Simulation summary

At the DFT (PBEsol) level, Ca$_2$AgSi (Fm-3m, cubic) (remark: without LO-TO splitting) shows a highest phonon wavenumber at q = 0 (without LO–TO splitting) of 220 1/cm.
At the DFT (r2SCAN) level, RhPt2 (P-3m1) (remark: without LO-TO splitting) shows a highest phonon wavenumber at q = 0 (without LO–TO splitting) of 204 1/cm.
According to PBEsol+U, SrZnO$_2$ (R-3m, rhombohedral) (remark: without LO-TO splitting) has a highest phonon wavenumber at q = 0 (without LO–TO splitting) of 754 1/cm.
According to DFT (PBEsol), ScTi$_2$RuN (I4/mcm, tetragonal) (remark: without LO-TO splitting) has a highest phonon wavenumber at q = 0 (without LO–TO splitting) of 590 1/cm.
At the SevenNet-l3i5 (machine-learned potential) level, TiRu$_4$Pt (F-43m, cubic) (remark: without LO-TO splitting) shows a highest phonon wavenumber at q = 0 (without LO–TO splitting) of 297 1/cm.
According to EAM (force field), ZrFe$_4$Au (F-43m, cubic) (remark: without LO-TO splitting) has a highest phonon wavenumber at q = 0 (without LO–TO splitting) of 415 1/cm.
At the DFT (PBEsol) level, ordered Y$_2$P$_{0.5}$As$_{0.5}$Bi (P2/m, monoclinic) (same cell size and shape as Sc$_4$PAsBi$_2$) (remark: without LO-TO splitting) shows a highest phonon wavenumber at q = 0 (without LO–TO splitting) of 332 1/cm.
According to rVV10, HfSn$_2$S$_5$Se (P3m1, trigonal) (remark: without LO-TO splitting) has a highest phonon wavenumber at q = 0 (without LO–TO splitting) of 328 1/cm.
At the DFT (LDA) level, LaSe2 (C2/m) (remark: without LO-TO splitting) shows a highest phonon wavenumber at q = 0 (without LO–TO splitting) of 221 1/cm.
According to DFT (r2SCAN), Ga$_2$Al$_4$P$_3$As$_3$ (P3m1, trigonal) (remark: without LO-TO splitting) has a highest phonon wavenumber at q = 0 (without LO–TO splitting) of 462 1/cm.
According to HSE12s, InSb (Cmcm, orthorhombic) (+3.6% (010) biaxial strain) (remark: without LO-TO splitting) has a highest phonon wavenumber at q = 0 (without LO–TO splitting) of 161 1/cm. When unstrained InSb (zinc blende, F-43m) is measured, the highest zone-centre phonon is 180 cm⁻¹ (Raman spectroscopy).
At the hybrid DFT (HSE06) level, Ni$_2$AuSn$_2$ (P3m1, trigonal) (P = 3 GPa) (remark: without LO-TO splitting) shows a highest phonon wavenumber at q = 0 (without LO–TO splitting) of 248 1/cm.
According to DFT (PBEsol), BeZn$_3$SeTe$_3$ (R3m, rhombohedral) (remark: without LO-TO splitting) has a highest phonon wavenumber at q = 0 (without LO–TO splitting) of 475 1/cm.
At the PET-OMat-S (machine-learned potential) level, Sr$_2$Mg$_2$HfScPd$_4$ (C222, orthorhombic) (remark: without LO-TO splitting) shows a highest phonon wavenumber at q = 0 (without LO–TO splitting) of 278 1/cm.
According to DFT (r2SCAN), orthorhombic CdBaO₂ (Pnma) (on the lattice of SrCdO2) (remark: without LO-TO splitting) has a highest phonon wavenumber at q = 0 (without LO–TO splitting) of 554 1/cm.
According to PET-OMat-S (machine-learned potential), Ga$_2$Al$_4$N$_5$P (P3m1, trigonal) (+2.25% equibiaxial strain in (11-20), other strain components zero) (remark: without LO-TO splitting) has a highest phonon wavenumber at q = 0 (without LO–TO splitting) of 752 1/cm.
According to DFT (r2SCAN), Ta$_9$Sn$_2$Pb (C2/m, monoclinic) (-3.6% equibiaxial strain in (100), other strain components zero) (remark: without LO-TO splitting) has a highest phonon wavenumber at q = 0 (without LO–TO splitting) of 243 1/cm.
At the DFT (PBEsol) level, MgSc$_3$Cu$_2$ (P4/mmm, tetragonal) (remark: without LO-TO splitting) shows a highest phonon wavenumber at q = 0 (without LO–TO splitting) of 251 1/cm.
According to EAM (force field), L12 ZrPt$_3$ (-0.75% (001) biaxial strain) (remark: without LO-TO splitting) has a highest phonon wavenumber at q = 0 (without LO–TO splitting) of 179 1/cm.
According to DFT (PBEsol), CuPt (R-3m) (remark: without LO-TO splitting) has a highest phonon wavenumber at q = 0 (without LO–TO splitting) of 261 1/cm.
According to DFT (PBEsol), TaTi$_2$MoCo$_2$ (Fmm2, orthorhombic) (remark: without LO-TO splitting) has a highest phonon wavenumber at q = 0 (without LO–TO splitting) of 316 1/cm.
At the hybrid DFT (HSE06) level, CdCN$_2$ (R-3m, rhombohedral) (strained +3% in shear between [0001] and [11-20]) (remark: without LO-TO splitting) shows a highest phonon wavenumber at q = 0 (without LO–TO splitting) of 2088 1/cm.
According to DFT (PBEsol), Hf$_2$RhCu$_3$ (P4mm, tetragonal) (remark: without LO-TO splitting) has a highest phonon wavenumber at q = 0 (without LO–TO splitting) of 206 1/cm.
At the MACE-MPA-0 (machine-learned potential) level, VFe2Ni (R-3m) (on the lattice of MnFe2Ni) (remark: without LO-TO splitting) shows a highest phonon wavenumber at q = 0 (without LO–TO splitting) of 298 1/cm.